Simulation summary

ordered GeSe0.5Te0.5 (No. 11), 2D slab, 1-layer-thick film by rev-vdW-DF2 => formation energy -0.09 eV/atom
Mg2Zn4S3Te3 (No. 8) by vdW-DF-C09 => formation energy -0.76 eV/atom
NaLaOSe (No. 160) by PBE+D3 (remark: doubtful: it includes the strain energy of another functional's geometry) => formation energy -2.25 eV/atom
WReSe4 (No. 8), 2D slab, 1-layer-thick film by optB88-vdW => formation energy -0.23 eV/atom
PbSiGe2 (No. 160) by DFT (PBE) => formation energy 0.24 eV/atom
Hf4NbC3N2 (No. 44) by rSCAN (remark: doubtful: it includes the strain energy of another functional's geometry) => formation energy -1.45 eV/atom
CsScBr2Cl (P4/mmm) by DFT (PBE) => formation energy -1.79 eV/atom
η-MgZn2 (No. 194) by r2SCAN meta-GGA => formation energy -0.15 eV/atom [experiment: formation enthalpy = -32.7 kJ/mol (298 K, tin solution calorimetry)]
TiGe2O6 (No. 15) by r2SCAN meta-GGA => formation energy -2.30 eV/atom
ordered TiTa0.5Nb0.5VN3 (No. 5) by DFT (PBEsol) => formation energy -1.44 eV/atom
ordered Hf0.5Ti0.5WO4 (No. 1) by DFT (PBEsol) => formation energy -2.55 eV/atom
Ca3Hg3As2P (P-62m) by PBE+D3 (remark: doubtful: it includes the strain energy of another functional's geometry) => formation energy -0.60 eV/atom
GaAlAsBi (No. 160) by PBE+D3(BJ) => formation energy -0.04 eV/atom
CdCl2 (R-3m), sheet, 1 layer by DFT-LDA => formation energy -1.31 eV/atom
CoPtAl2 (No. 123) by SevenNet-0 (machine-learned potential) => formation energy -0.81 eV/atom
CsRbTeSe4 (No. 8) by DFT (PBEsol) => formation energy -0.63 eV/atom